First-principles data

With PBE, we obtain for neutral Li$_{i}$ in SrTiO$_3$ in P4mm (40-atom cell, chemical potentials of the pure elements) a formation energy of 0.80 eV. With r2SCAN+D3(BJ)-ATM, we obtain for SnPtSe$_4$ in C2/m a calculated E$_g$ (direct) of 1.119 eV. Calculations on the (010) surface of GaAl2Sb3 in Imm2 (13.1 Å film) with LAK yield an E$_{vac}$ − E$_{CBM}$ of 3.93 eV. With PBEsol, we obtain for ZrSnGeSi$_3$N$_8$ in R3m a m$_e$* of 0.23 m₀. With PBE+D3(BJ), we obtain for As$_{S}$ (site 1 of 4) in TaMo$_3$S$_8$ in P$\bar{6}$m2 (1 in every 24 substituted) a ΔE$_{sub}$ of 2.37 eV. Calculations on the (100) surface of Si2CN4 in Aea2 (11.1 Å film) with PBE0@PBE yield a valence band maximum below the vacuum level of 7.83 eV. Calculations on karrooite (MgTi2O5) in Cmcm with PBEsol yield a calculated E$_g$ (direct) of 2.842 eV. In experiments on it, the band gap is 3.4 eV (pseudobrookite). Calculations on the (11-20) surface of IrAl3 in P63/mmc (10.7 Å film) with LDA yield a work function of 4.51 eV. With PBE, we obtain for neutral Sb$_{i}$ in In$_2$GaAlSb$_4$ in Pm (32-atom cell, chemical potentials of the pure elements) (remark: doubtful) a formation energy of 2.13 eV. Calculations on Ga$_4$Al$_4$SiGe$_3$O$_{20}$ in P1 with r2SCAN yield a hole effective mass m$_h$* harmonically averaged over directions of 2.700 m₀ and an E$_{mix}$ (ref. GaAlGeO$_5$ and GaAlSiO$_5$, both Pc) of 0.622 meV per atom. Calculations on Nb$_4$W$_8$TaMo in Amm2 with PBE yield a DOS near E$_F$ (about ±0.4 eV) of 0.516 states/eV per atom and an E$_{mix}$ (ref. Nb$_2$W$_4$Mo and Nb$_2$W$_4$Ta, both Fmm2) of -17.88 meV per atom. Calculations on Cu2MnSnS4 in Fmm2 with PBEsol yield a total magnetic moment per atom of 0.60 μB per atom. When Cu2MnSnS4 (I-42m) is measured, the saturation moment per atom is 0.5875 μB (in a saturating field, 1.4 K, vibrating-sample magnetometry). With MACE-MPA-0 (machine-learned potential), we obtain for a CdZn$_2$Te$_3$(100) slab in I$\bar{4}$m2 (slab thickness = 11.0 Å) a surface formation energy of 0.18 J/m2. Calculations on cuprite Cu$_2$O with PW91 yield a calculated electronic band gap of 0.47 eV. Experimentally, it has a band gap of 2.0 eV (0 K). Calculations on neutral V$_{Si}$ (next to 1 Si) in Ba$_5$Si$_3$ in P4/ncc (32-atom supercell, Si-rich conditions) with PET-OMat-S (machine-learned potential) yield a formation energy of 1.34 eV. With r2SCAN+D3(BJ), we obtain for a sheet of Mo$_2$S$_3$Se in Cm (layer number N = 1) a calculated E$_g$ (direct) of 1.744 eV. With PBE, we obtain for a PdAuSn$_2$(10$\bar{1}$0) slab in P$\bar{3}$m1 (slab thickness = 11.0 Å) a calculated electronic band gap of 0.00 eV. Calculations on a columbite-type SnO$_2$(001) slab (slab thickness = 7.9 Å) with r2SCAN yield an E$_{vac}$ − E$_{CBM}$ of 6.32 eV. When SnO2 (P42/mnm) is measured, the electron affinity is 4.5 eV. With PET-OMat-S (machine-learned potential), we obtain for Cs3K9Zn2Se8 in Cm a polycrystalline shear wave velocity of 1.609 km/s and a Debye temperature from elastic wave velocities of 162.4 K. With PBEsol, we obtain for Te substituting for P in LaRu2P2 in I4/mmm (1 in 10) a ΔE$_{sub}$ of 1.75 eV. Calculations on Pb$_{In}$ (site 4 of 4) in In$_4$Se$_3$S in P3m1 (25% Pb doping, +1% biaxial strain in the (0001) plane) with r2SCAN (remark: doubtful) yield a total spin magnetic moment of the cell of 0.192 μ_B and a largest local spin magnetic moment μ$_{spin}$ of 0.028 μ_B. Calculations on the (001) surface of MoCo2B4 in Immm (6.2 Å film) with LDA yield a calculated electronic band gap of 0.00 eV. Calculations on a Li$_2$TaNbO$_6$(11$\bar{2}$0) slab in R$\bar{3}$ (slab thickness = 7.7 Å) with PBE yield a valence band maximum below the vacuum level of 7.01 eV. With LDA, we obtain for a FeCo$_2$(0001) slab in P$\bar{3}$m1 (slab thickness = 12.3 Å) a DOS near E$_F$ (about ±0.2 eV) of 1.482 states/eV per atom, a spin polarization around the Fermi energy of -51.24 % and a largest local spin magnetic moment μ$_{spin}$ of 2.289 μ_B.